At the hybrid DFT (HSE06) level, Pb substituting for Tl (12-fold site) in AgTl3Te2 (space group P21/c) (1 in 12) shows a calculated largest energy gap near the Fermi level of 0.901 eV and a calculated energy gap between occupied and unoccupied states of 0.000 eV.

According to hybrid DFT (HSE06), Si substituting for Ge in clinopyroxene MgGeO3 (space group C2/c) (1 in 8) has a calculated largest energy gap near the Fermi level of 4.812 eV and a calculated energy gap between occupied and unoccupied states of 4.812 eV. As measured, undoped MgGeO3 (Pbca) has an optical gap of 5.68 eV (polycrystal, 295 K, diffuse reflectance).

According to hybrid DFT (HSE06), Eu3B2O6 (space group R-3c) has a calculated largest energy gap near the Fermi level of 2.442 eV, a calculated energy gap between occupied and unoccupied states of 2.442 eV and a maximum local spin moment of 6.835 Bohr magnetons.

At the DFT (r2SCAN) level, a neutral sulfur vacancy defect (next to 3 In) in ordered In0.75Ga0.25Se0.25S0.75 (space group Pm) (calculated in a cell of 32 atoms) shows a calculated largest energy gap near the Fermi level of 1.481 eV and a calculated energy gap between occupied and unoccupied states of 1.481 eV.

According to DFT-PBEsol, a neutral Ta vacancy (6-fold site) in MgTiTa2O8 (space group C2) (24-atom cell) has a calculated largest energy gap near the Fermi level of 2.454 eV and a calculated energy gap between occupied and unoccupied states of 0.000 eV.

According to r2SCAN+D4, an antimony-on-tellurium substitution (3-fold site) in BiTeO4 (space group P1) (1-in-8 replacement) has a calculated largest energy gap near the Fermi level of 1.531 eV and a calculated energy gap between occupied and unoccupied states of 0.479 eV.

At the TASK level, PdSnSe4 (space group C2/m) shows a calculated largest energy gap near the Fermi level of 0.283 eV and a calculated energy gap between occupied and unoccupied states of 0.283 eV.

According to MS-PBEl, a free-standing 2D crystal of TiMo4S8Se2 has a calculated largest energy gap near the Fermi level of 0.815 eV and a calculated energy gap between occupied and unoccupied states of 0.150 eV.

At the r2SCAN-L level, HfSn4S3Se7 (space group P3m1) shows a calculated largest energy gap near the Fermi level of 0.454 eV and a calculated energy gap between occupied and unoccupied states of 0.454 eV.

According to hybrid DFT (HSE06), LiCuIn2Se4 (space group I-42m) has a calculated largest energy gap near the Fermi level of 1.340 eV and a calculated energy gap between occupied and unoccupied states of 1.340 eV. Measurements on LiCuIn2Se4 (alloy, I-42d) find a band gap of 1.5 eV.

According to PBEsol0, a zirconium-on-titanium substitution in TiS (space group I41md) (1-in-18 replacement) has a calculated largest energy gap near the Fermi level of 0.697 eV and a calculated energy gap between occupied and unoccupied states of 0.697 eV.

At the DFT (r2SCAN) level, Rb2PdH4 (space group P42/mnm) shows a calculated largest energy gap near the Fermi level of 3.309 eV and a calculated energy gap between occupied and unoccupied states of 3.309 eV.

At the hybrid DFT (HSE06) level, inverse spinel NiGa2O4 (space group Imma) (remark: not the ground state) shows a calculated largest energy gap near the Fermi level of 3.088 eV, a calculated energy gap between occupied and unoccupied states of 3.088 eV and a maximum local spin moment of 1.729 Bohr magnetons. When NiGa2O4 (alloy, Fd-3m) is measured, the band gap is 3.8 eV (film, spectroscopic ellipsometry).

According to hybrid DFT (HSE06), a titanium-on-zirconium substitution (site 2 of 2) in CaZrGeO5 (space group P-1) (1-in-4 replacement) has a calculated largest energy gap near the Fermi level of 5.148 eV and a calculated energy gap between occupied and unoccupied states of 5.148 eV.

At the DSH level, Ba3InSe4Cl (space group I4/mcm) shows a calculated largest energy gap near the Fermi level of 3.987 eV and a calculated energy gap between occupied and unoccupied states of 3.987 eV.

According to DFT-PBEsol, Zn substituting for Ga in BaGaBO3F2 (space group P63/m) (1 in 6) has a calculated largest energy gap near the Fermi level of 4.905 eV and a calculated energy gap between occupied and unoccupied states of 0.000 eV.